Benchmark for AgLa (Pm-3m)

C11. Calculations give 66.57 GPa with DFT (r2SCAN), 66.25 GPa with DFT (PBEsol), 54.32 GPa with CHGNet 0.3.0 (machine-learned potential), 59.87 GPa with DFT (PBE), 74.16 GPa with PET-OMat-S (machine-learned potential), 62.03 GPa with MACE-MPA-0 (machine-learned potential) and 59.01 GPa with PET-OMAD-S (machine-learned potential). Experiment gives 60.3 GPa (270 K, elastic constant measurement).

Volume. Calculations give 26.7 Å³/atom with PET-OMAD-S (machine-learned potential), 26.42 Å³/atom with WC, 28.25 Å³/atom with hybrid DFT (HSE06), 27.99 Å³/atom with r²SCAN-L, 27.78 Å³/atom with rSCAN, 29.07 Å³/atom with RPBE, 27.78 Å³/atom with DFT (r2SCAN), 27.3 Å³/atom with PW91, 27.35 Å³/atom with PET-MAD-S 1.6 (machine-learned potential), 27.11 Å³/atom with MS2, 25.49 Å³/atom with DFT-LDA, 26.42 Å³/atom with DFT (PBEsol), 25.72 Å³/atom with vdW-DF-C09 and 28.11 Å³/atom with DFT (PBE). Experiment gives 26.58 Å³/atom (diffraction).

Band gap. Calculations give 0.00 eV with DFT (PBE), 0.00 eV with WC, 0.00 eV with LAK, 0.00 eV with revPBE, 0.00 eV with DFT-LDA, 0.00 eV with PBE+SOC, 0.00 eV with DFT (r2SCAN), 0.00 eV with RPBE, 0.00 eV with vdW-DF-C09, 0.00 eV with AM05, 0.00 eV with DFT (PBEsol), 0.00 eV with hybrid DFT (HSE06), 0.00 eV with PW91 and 0.00 eV with rSCAN. Experiment gives 0 eV (a metal, no gap).

Melting point. Calculations give 1134 K with DFT (PBEsol). Experiment gives 886 °C, or 1159 K and 835 °C, or 1108 K.

C12. Calculations give 46.5 GPa with CHGNet 0.3.0 (machine-learned potential), 47.73 GPa with DFT (r2SCAN), 41.14 GPa with MACE-MPA-0 (machine-learned potential), 54.02 GPa with PET-OMAD-S (machine-learned potential), 34.91 GPa with PET-OMat-S (machine-learned potential), 53.83 GPa with DFT (PBEsol) and 45.89 GPa with DFT (PBE). In the lab it is 43.2 GPa (270 K, elastic constant measurement).

Lattice constant a. Calculations give 3.752 Å with DFT (PBEsol). Measurements give 3.79 Å (CsCl type), 3.792 Å (1.8 K, neutron diffraction) and 3.78 Å (CsCl type, 298 K).